DFT results

HSEsol run on triclinic La2NiSiO6 (P-1) finished: magnetic moment = 0.20 μB per atom
revTPSS run on rhombohedral PdFe (R-3m) finished: magnetic moment = 1.59 μB per atom [measured: PdFe (disordered fcc, Fm-3m): saturation moment per atom 1.5 μB (298 K, atomically disordered)]
rSCAN run on orthorhombic tin dioxide (C2221) finished: computed lowest direct bandgap = 2.803 eV [measured: SnO2 (P42/mnm): band gap 3.5 eV (n-type electrode)]
LDA run on tetragonal potassium tetrafluorogallate (I-4m2) finished: bulk modulus B = 38 GPa
PET-OMAD-S (machine-learned potential) run on orthorhombic Ti2HfMoSi4 (Pmm2) (remark: doubtful: it relaxed to a cell whose proportions differ from the given one's by over 8%; without LO-TO splitting) finished: maximum zone-center phonon frequency (no LO-TO splitting) = 430 1/cm
r²SCAN run on monoclinic NbWS4 (Cm), -4.5% uniaxial strain along [010] finished: N(E) within ~0.2 eV of E_F = 0.457 states/eV per atom
GGA-PBEsol run on GeAsSe, sheet, +3% biaxial strain in its plane finished: electron affinity (EA) = 4.07 eV
r²SCAN run on orthorhombic HfTiV2O8 (Cmm2) finished: computed electronic band gap = 0.00 eV
rev-vdW-DF2 run on orthorhombic GeSi3C4 (Pmm2), at 4 GPa finished: cell volume per atom = 11.0 Å^3/atom
r²SCAN run on rutile PtO2 (P42/mnm) (remark: doubtful) finished: N(E) within ~0.2 eV of E_F = 0.350 states/eV per atom
GGA-PBE run on hexagonal manganese telluride (P63/mmc), -0.5% biaxial strain in the (0001) plane finished: magnetic moment = 0.00 μB per atom
rev-vdW-DF2 run on orthorhombic B3PAs2 (Imm2), +2.4% biaxial strain in the (100) plane finished: computed electronic band gap = 1.03 eV
PBE+D3(BJ) run on hexagonal Al2SeS (P-6m2) finished: elastic tensor component C13 = 9.67 GPa, elastic tensor component C33 = 37.79 GPa, elastic tensor component C44 = 8.96 GPa, ν_H = 0.249
LDA run on orthorhombic MgCdZn2O4 (Pmm2), -1% biaxial strain in the (100) plane (remark: without LO-TO splitting) finished: maximum zone-center phonon frequency (no LO-TO splitting) = 579 1/cm
optB86b-vdW run on AlB2-type ScB2 (P6/mmm), -1.5% uniaxial strain along [1-100] finished: cell volume per atom = 9.9 Å^3/atom [measured: unstrained ScB2 (P6/mmm): volume 10.08 Å³/atom (diffraction)]
SevenNet-l3i5 (machine-learned potential) run on tetragonal HfCoPt6 (P4/mmm) finished: elastic tensor component C44 = 97.44 GPa, highest zone-center phonon frequency of the computed cell = 224.9 1/cm, ν_H = 0.351, v_L (polycrystal) = 4.266 km s⁻¹, transverse wave speed c_T in a polycrystalline solid = 2.042 km s⁻¹, Debye temperature (elastic) = 273.4 K
GGA-PBEsol run on TiZrSnSe6, two-dimensional crystal finished: average distance from each atom to its closest neighbor = 2.590 angstrom, distance between the outermost atomic planes = 3.139 angstrom, unit cell dimension a = 6.400 angstrom, Ti-site bond length averaged over the 6 nearest neighbours = 2.561 angstrom
LDA run on trigonal beryllium chloride (P-3m1), -0.8% uniaxial strain along [1-100] finished: computed electronic band gap = 5.95 eV
GGA-PBE run on CoNiCu (P3m1), -3% uniaxial strain along [1-100] finished: unit cell dimension a = 2.458 angstrom, length of lattice vector c = 6.235 angstrom, density ρ = 9.027 g/cc, average distance from each atom to its closest neighbor = 2.457 angstrom, shortest Cu–neighbor distance in the first coordination shell = 2.458 angstrom, longest Cu–X distance (X = first-shell neighbor) = 2.576 angstrom
GGA-PBE run on Sr2TiPbO6 (P4/mmm) finished: lowest Γ-point phonon frequency excluding acoustic modes (imaginary reported as negative) = -259.1 1/cm
GGA-PBEsol run on rhombohedral LiBiO2 (R-3m) finished: hole conductivity effective mass (directional harmonic mean) = 1.139 m_e, elastic tensor component C11 = 148.8 GPa, elastic tensor component C12 = 73.96 GPa, elastic tensor component C13 = 38.72 GPa, elastic tensor component C33 = 97.38 GPa
GGA-PBE run on tetragonal CaCr4Zn8 (I4/mmm) finished: maximum site-projected spin moment = 2.500 μ_B
GGA-PBE run on cubic lead fluoride (Fm-3m) (remark: doubtful) finished: ε(0) = 35.3 [measured: static permittivity 29.3 (cubic, temperature doubtful, printed as about 20 K)]
MACE-MPA-0 (machine-learned potential) run on Mg3SeTe2 (I-4m2) finished: modulus of rigidity (Hill average) = 13.93 GPa, E_VRH = 37.46 GPa, elastic tensor component C11 = 63.75 GPa, elastic tensor component C12 = 22.44 GPa, elastic tensor component C13 = 33.76 GPa, elastic tensor component C33 = 52.99 GPa